half-Heusler YAuSn was studied in r²SCAN+rVV10, where its E$_{f}$ equals -1.0 eV atom⁻¹.
Ba$_{2}$Ru$_{2}$HgAs$_{2}$ (barium ruthenium mercury arsenide) (No. 123) was studied in r²SCAN+rVV10, where its E$_{f}$ equals -0.8 eV atom⁻¹.
Ba3S4I2 (C2/c) was studied in r²SCAN+rVV10, where its E$_{f}$ equals -1.9 eV atom⁻¹.
Within r²SCAN+rVV10, InOCl (Pmmn) is found to have an E$_{f}$ of -1.7 eV atom⁻¹.
LiMgFe$_{4}$P$_{4}$ (lithium magnesium iron phosphide) (No. 164) was studied in DFT (r2SCAN), where its E$_{f}$ equals -0.4 eV atom⁻¹.
Ca$_{2}$Rh$_{5}$B$_{4}$ (calcium rhodium boride) (No. 69) was studied in DFT (r2SCAN), where its E$_{f}$ equals -0.7 eV atom⁻¹.
Within DFT (r2SCAN), intermetallic CsPt$_{2}$Au (No. 166) is found to have an E$_{f}$ of -0.2 eV atom⁻¹.
Cu$_{4}$TiS$_{4}$ (copper titanium sulfide) (No. 121) was studied in HSE06+D3, where its E$_{f}$ equals -0.7 eV atom⁻¹.
α-platinum dioxide (No. 164) was studied in r²SCAN+rVV10, where its E$_{f}$ equals -0.6 eV atom⁻¹. As measured, PtO2 (phase not stated) has a formation enthalpy of -134 kJ/mol (298 K).
LuAcSi (lutetium actinium silicide) (No. 139) was studied in r²SCAN+rVV10, where its E$_{f}$ equals -0.6 eV atom⁻¹.
Within DFT (r2SCAN), Ti$_{8}$C$_{5}$ (titanium carbide) (No. 166) is found to have an E$_{f}$ of -0.8 eV atom⁻¹.
Ag3ICl2 (Cmcm) was studied in DFT (PBEsol), where its E$_{f}$ equals -0.3 eV atom⁻¹.
Lu3SbSe6 (Fdd2) was studied in r²SCAN+rVV10, where its E$_{f}$ equals -1.6 eV atom⁻¹.
Within DFT (PBE), LuCu$_{2}$Si$_{2}$ (lutetium copper silicide) (No. 139) is found to have an E$_{f}$ of -0.5 eV atom⁻¹.
Within DFT (r2SCAN), strontium uranate (No. 166) is found to have an E$_{f}$ of -3.5 eV atom⁻¹. When it is measured, the formation enthalpy is -469.6 kcal/mol (α, 298 K, solution calorimetry).
RaYS$_{2}$ (radium yttrium sulfide) (No. 166) was studied in DFT (r2SCAN), where its E$_{f}$ equals -2.2 eV atom⁻¹.
NaCaPtSn (F-43m) was studied in DFT (r2SCAN), where its E$_{f}$ equals -0.6 eV atom⁻¹.
bismuth tungstate (No. 29) was studied in DFT (r2SCAN), where its E$_{f}$ equals -1.8 eV atom⁻¹. In experiments on Bi2WO6 (Pca21), the formation enthalpy is -1441 kJ/mol (oxide-melt solution calorimetry).
CaSc2O4 (Fd-3m) was studied in DFT (r2SCAN), where its E$_{f}$ equals -3.7 eV atom⁻¹.
Within DFT (PBE), trinickel silicide (No. 221) is found to have an E$_{f}$ of -0.5 eV atom⁻¹. In the lab, Ni3Si (Pm-3m) shows a formation enthalpy of -149 kJ/mol (298 K).
Within DFT (PBE), CsNbRh$_{5}$As$_{2}$ (cesium niobium rhodium arsenide) (No. 123) is found to have an E$_{f}$ of -0.6 eV atom⁻¹.
HfTiSe (P4/nmm) was studied in r²SCAN+rVV10, where its E$_{f}$ equals -0.9 eV atom⁻¹.
lithium monoarsenide (No. 14) was studied in DFT (r2SCAN), where its E$_{f}$ equals -0.6 eV atom⁻¹.
Within DFT (r2SCAN), NdNiCuSi2 (I-4m2) is found to have an E$_{f}$ of -0.7 eV atom⁻¹.
intermetallic KLu$_{4}$Au$_{5}$ (No. 123) was studied in r²SCAN+rVV10, where its E$_{f}$ equals -0.8 eV atom⁻¹.
YNiP (yttrium nickel phosphide) (No. 194) was studied in DFT (r2SCAN), where its E$_{f}$ equals -1.3 eV atom⁻¹.
intermetallic Zr$_{2}$RePd (No. 225) was studied in r²SCAN+rVV10, where its E$_{f}$ equals -0.5 eV atom⁻¹.
LiSc$_{2}$Po$_{2}$Te$_{2}$ (No. 166) was studied in r²SCAN+rVV10, where its E$_{f}$ equals -1.1 eV atom⁻¹.
intermetallic Lu$_{3}$Zr$_{4}$Pd$_{8}$ (No. 139) was studied in DFT (r2SCAN), where its E$_{f}$ equals -0.8 eV atom⁻¹.
Within DFT (PBE), SnNbS2 (P63/mmc) is found to have an E$_{f}$ of -0.9 eV atom⁻¹.
C15 LaRu$_{2}$ was studied in DFT (PBEsol), where its E$_{f}$ equals -0.1 eV atom⁻¹.
Gd$_{3}$Y$_{2}$Pt$_{2}$Ge (gadolinium yttrium platinum germanide) (No. 121) was studied in DFT (r2SCAN), where its E$_{f}$ equals -1.0 eV atom⁻¹.